First-principles data

According to PBEsol+DMFT, V2TiMoO8 [Cmm2] has a calculated band-gap energy of 0.38 eV.

At the HSE level, the VMo6(0001) surface [R-3m] (12.6 Å thick film) shows a calculated band-gap energy of 0.00 eV.

At the HSE level, the (0001) surface of MnPt2Sn4 [R-3m] (9.1 Å film) shows a calculated band-gap energy of 0.00 eV.

According to HSE03, the CsK2AsO4(100) surface [I-42m] (6.4 Å thick film) has a calculated band-gap energy of 4.10 eV.

At the HISS level, a (10-10) film of MgPdGa (about 8 Å thick (on the ordered crystal's own axes), with In for the outermost Ga) shows a calculated band-gap energy of 0.00 eV.

According to HSE, the Nb6Mo5Co(001) surface [Immm] (20.2 Å thick film) has a calculated band-gap energy of 0.00 eV.

At the HSE level, Ga3N2P [Cmc21] shows a calculated band-gap energy of 2.90 eV.

According to HSE, the Ba2SrMg(110) surface [P4mm] (15.0 Å thick film) has a calculated band-gap energy of 0.00 eV.

According to GGA-PBEsol, the TiRu5Si4(101) surface [P4/mmm] (5.8 Å thick film) has a calculated band-gap energy of 0.00 eV.

Experiment gives ZnSnSb2 (I-42d) a band gap of 0.4 eV. According to WC, chalcopyrite-type ZnSnSb2 has a calculated band-gap energy of 0.00 eV.

At the HSE12s level, the (110) surface of HfZrO4 [I41/amd] (5.3 Å film) shows a calculated band-gap energy of 3.77 eV.

According to GGA-PBEsol, the YSc2N3(100) surface [P4/nmm] (6.5 Å thick film) has a calculated band-gap energy of 0.86 eV.

At the DFT-LDA level, V2GaB [R3m] shows a calculated band-gap energy of 0.00 eV.

At the BEEF-vdW level, AgCu3 [P4/mmm] shows a calculated band-gap energy of 0.00 eV.

According to HSE12s, the Pd4AuZn5(110) surface [P4/mmm] (8.1 Å thick film) has a calculated band-gap energy of 0.00 eV.

According to HSEsol, Mg2ScZn [P4mm] has a calculated band-gap energy of 0.00 eV.

As measured, In0.75Al0.25P (alloy, P63mc) has a band gap of 2.05 eV (nanostructure, 300 K, cathodoluminescence). According to r²SCAN+D4, the ordered In0.75Al0.25P(11-20) surface [R-3m] (5.7 Å thick film) has a calculated band-gap energy of 0.00 eV.

At the HSE level, a (11-20) film of Ba2AuCu (≈9-Å-thick layer) shows a calculated band-gap energy of 0.00 eV.

At the GGA-PBEsol level, La2YNi [Pnma] shows a calculated band-gap energy of 0.00 eV.

At the HSE level, ordered BeHg0.5Zn0.5Te0.5Se1.5 [Cm] shows a calculated band-gap energy of 1.50 eV.

As measured, bulk CeO2 (fluorite, Fm-3m) has a band gap of 3.2 eV (single crystal, UV-visible absorption). At the HSE level, a (111) slab of ceria (CeO2) [Fm-3m] (12.5 Å thick film) shows a calculated band-gap energy of 3.57 eV.

At the PBEsol+D3(BJ) level, Pb2CdI6 [P-31m] shows a calculated band-gap energy of 2.28 eV.

At the HSE level, a (010) film of Ca6Pd5Ag (≈15-Å-thick layer, film plane {110} in the underlying cubic frame) shows a calculated band-gap energy of 0.00 eV.

According to GGA-PBEsol, the (100) surface of NaCuF3 [Pnma] (8.3 Å film) has a calculated band-gap energy of 0.00 eV.

At the DD-r²SCANH level, La4H11F [Cm] shows a calculated band-gap energy of 2.34 eV.

According to HSE, the MgMnPd6(100) surface [I4mm] (9.7 Å thick film) has a calculated band-gap energy of 0.00 eV.

According to DFT-LDA, HgZn4SeTe4 [Cm] has a calculated band-gap energy of 0.00 eV.

According to r²SCAN, the Sr2NbN3(001) surface [C2/c] (12.5 Å thick film) has a calculated band-gap energy of 2.23 eV.

According to HSE, the HfZr3CN3(110) surface [P4mm] (6.9 Å thick film) has a calculated band-gap energy of 0.00 eV.

According to HSE, the Cs2MoOCl5(100) surface [I4mm] (7.2 Å thick film) has a calculated band-gap energy of 2.86 eV.

According to HSE, the SrMgPt2Sn(100) surface [I-4m2] (6.5 Å thick film) has a calculated band-gap energy of 0.00 eV.

At the r²SCAN level, the MgPd2Ag6(100) surface [C2/m] (11.5 Å thick film) shows a calculated band-gap energy of 0.00 eV.